Simulation summary

| Formula | Space group | Case | Functional | Result | experiment |
|---|---|---|---|---|---|
| Mg2Rh2B | Cmmm | - | DFT (r2SCAN) | volume 14 Å³/atom | - |
| OsV2S6 | #193 | - | r²SCAN+rVV10 | shear modulus 29 GPa; Young's modulus 73 GPa | - |
| Ag3NbSe4 | #215 | temperature: 900, bands: hse06, carriers: electrons, doping: 19 | AMSET without the carriers' screening of phonons (r²SCAN's bands fitted to HSE06's, with spin-orbit coupling) | Seebeck coefficient with 10¹⁹ electrons per cm³ at 900 K by AMSET -531 μV/K; peak power factor with electrons at 900 K by AMSET 7.7 μW/(cm K²); peak power factor with electrons at 900 K by AMSET along the best axis 7.7 μW/(cm K²); ratio of the best axis's peak power factor with electrons at 900 K by AMSET to the worst axis's at that doping 1.0; peak figure of merit with electrons at 900 K for an assumed lattice 0.61 | - |
| MgSiN2 | #92 | - | hybrid DFT (HSE06) | computed band gap 5.0 eV | MgSiN2 (Pna21): band gap = 5.6 eV (X-ray emission and absorption) |
| Zn2OSe | #122 | - | hybrid DFT (HSE06) | computed band gap 1.8 eV | - |
| Mg4CrS5 | #9 | - | DFT (r2SCAN) | energy of formation -1.5 eV/atom | - |
| Ni8BeGe3 | Pm | element: Be | a learned potential, harmonic, on a structure that the potential relaxed and DFT didn't | lowest optical phonon at Γ (negative if imaginary) by a learned potential 94 cm⁻¹; highest phonon at Γ without the LO shift by a learned potential 445 cm⁻¹; lowest phonon among the waves that double the cell (negative if imaginary) by a learned potential 51 cm⁻¹; most imaginary phonon (negative, or 0 if there is none) by a learned potential 0 cm⁻¹; top of the phonon spectrum by a learned potential 452 cm⁻¹; mean phonon frequency by a learned potential 210 cm⁻¹ | - |
| rhombohedral BaTiO3 | - | - | DFT (r2SCAN) | volume 13 Å³/atom | volume = 12.83 Å³/atom (diffraction) |